Calculated properties

Formula, Space group, lab value, Functional, G [GPa], Young's modulus [GPa]
alpha-Y2Si2O7, P-1, "Y2Si2O7 (C2/m): shear modulus = 65 GPa; Y2Si2O7 (beta (type C), C2/m): Young's modulus = 188 GPa (ceramic, 300 K, nanoindentation)", GGA-PBEsol, 52, 135